DFT results

## Cs5RbCl6 in #164, (10-10) face, 8.4 Å film
HSE06@PBE results
calculated VBM–CBM gap: 4.66 eV

## LiCaN in #62
PBEsol+D3 results
remark: doubtful: it includes the strain energy of another functional's geometry
E_form: -0.80 eV atom⁻¹
observed: formation enthalpy -217 kJ/mol (powder, high-temperature oxide melt drop solution calorimetry)

## monoclinic ZrO2 in #14, (0 1 0) face, 10.4 Å film
DFT-PBE results
ionization energy: 3.61 eV

## SrF2, thin film exposing the (111) face, about 10 Å thick
DFT-HSE06 results
conduction band minimum below the vacuum level: 1.14 eV

## Mo2SSeTe2 in #156, neutral sulfur vacancy (V_S), 24-atom cell
PBE+D3(BJ) results
remark: doubtful
net spin magnetization integrated over the cell: 0.240 μ_B
highest spin magnetic moment among all atomic sites: 0.073 μ_B

## HfSiC2 in #160, substitutional nitrogen impurity at the carbon site (N_C) (next to 1 Hf and 3 Si), 1 in 14
DFT (LDA) results
lattice constant a: 3.239 Å
lattice constant c: 16.70 Å
mean dopant-site bond length (CN = 4): 2.017 Å
relative change in mean atomic volume: -0.729 %

## Si5C in #119
DFT (LDA) results
electronic density of states near the Fermi level (within about 0.2 eV): 0.061 states/eV per atom

## M'-YTaO4 in #13
SevenNet-l3i5+D3(BJ) (machine-learned potential) results
mean atomic volume: 12.4 Å³/atom
observed: volume 12.22 Å³/atom (diffraction)

## WMoSe2Te2 in #6, nanosheet, 1 layer
rev-vdW-DF2 results
E_form: -0.30 eV atom⁻¹

## fluorite-type CoSi2 in #225, (1 1 1) face, 18.4 Å film
DFT-r2SCAN results
electronic density of states near the Fermi level (within about 0.2 eV): 0.451 states/eV per atom

## face-centered cubic Au, (1 1 0) face, 13.0 Å film
PW91 results
electronic density of states near the Fermi level (within about 0.2 eV): 0.274 states/eV per atom

## Ni3Al4 in #12
DFT-PBE results
electronic density of states near the Fermi level (within about 0.2 eV): 0.506 states/eV per atom

## MoGeSi in Pnma, neutral H interstitial, 24-atom cell, from the pure elements
DFT-PBE results
remark: doubtful: it includes the strain energy of another functional's geometry
formation energy: 0.84 eV

## NbSe2 in #194
SevenNet-l3i5 (machine-learned potential) results
remark: doubtful: it includes the strain energy of another functional's geometry
E_form: -0.82 eV atom⁻¹

## HfSiO4 in #14
DFT-PBEsol results
mean atomic volume: 10.1 Å³/atom
observed: HfSiO4 (I41/amd): volume 10.73 Å³/atom (diffraction)

## TaW3S8 in #25, neutral sulfur vacancy (V_S) (site 4 of 4), 24-atom cell, from the pure elements
DFT-PBEsol results
remark: doubtful: it includes the strain energy of another functional's geometry
formation energy: 3.28 eV

## AlBN2 in #156
PBE0@PBE results
calculated VBM–CBM gap: 6.17 eV

## ScCl3 in R-3, neutral Cl vacancy, under +1.5% of biaxial strain in the (0001) plane, 32-atom cell
PBE+D3(BJ) results
net spin magnetization integrated over the cell: 1 μ_B
highest spin magnetic moment among all atomic sites: 0.138 μ_B

## Co2Cu2Al in I4/mmm
EAM (force field) results
GH: 30.12 GPa
Hill-averaged Young's modulus: 81.66 GPa
elastic constant C11: 111.4 GPa
elastic constant C12: 97.34 GPa
elastic constant C13: 94.80 GPa
elastic constant C33: 91.56 GPa

## Ti3CN2 in #71, (0 0 1) face, 4.5 Å film
DFT-PBEsol results
electronic density of states near the Fermi level (within about 0.2 eV): 0.323 states/eV per atom

## ZnGeN2 in #156, (11-20) face, 6.4 Å film
DFT-PBEsol results
remark: doubtful: it includes the strain energy of another functional's geometry
specific surface energy: 1.22 J m⁻²

## Ta2Mo3 in #69
DFT-PBE results
E_form: -0.06 eV atom⁻¹

## SiGe15 in P3m1, neutral Ge vacancy (site 12 of 15), 48-atom cell, Ge-rich
DFT-PBEsol results
remark: doubtful
formation energy: 2.19 eV

## Ba3SrH6N2Se12 in P-6, P substituting for Se (2-fold site), 1 in 12
PET-OMat-S+D3(BJ) (machine-learned potential) results
ΔE_sub: 0.72 eV

## ordered In0.25Ga0.75P in #156, (11-20) face, 5.9 Å film
DFT-PBE results
mean nearest-neighbour distance: 2.378 Å
slab thickness d between the centres of the outermost atoms: 4.642 Å
closest atom–atom distance: 2.323 Å

## VO2(B) in #12, (0 0 1) face, 18.5 Å film
DFT-r2SCAN results
net magnetic moment μ: 0.33 Bohr magnetons per atom

## CuAg5GaSn in #38
DFT-r2SCAN results
mean atomic volume: 17.2 Å³/atom

## GeSi2 in #44, (0 1 0) face, 5.9 Å film, hydrogen-capped
PBE+rVV10L results
conduction band minimum below the vacuum level: 3.39 eV

## KBiS2 in R-3m, neutral S vacancy, 28-atom cell, from the pure elements
MACE-MPA-0 (machine-learned potential) results
formation energy: 2.26 eV

## ScFeGe in #157
DFT-r2SCAN results
electronic density of states near the Fermi level (within about 0.4 eV): 0.545 states/eV per atom
spin polarization near the Fermi level: -32.95 %
highest spin magnetic moment among all atomic sites: 2.921 μ_B
observed: ScFeGe (P-62m): ordered moment 0.53 μB (for Fe, at 4 K, by neutron diffraction, on a single crystal)

## hcp Sr in P63/mmc
DFT-r2SCAN results
electronic density of states near the Fermi level (within about 0.4 eV): 1.325 states/eV per atom

## CdHgSe2 in P3m1, neutral Hg vacancy, 36-atom cell
r²SCAN0 results
net spin magnetization integrated over the cell: 2 μ_B
highest spin magnetic moment among all atomic sites: 0.182 μ_B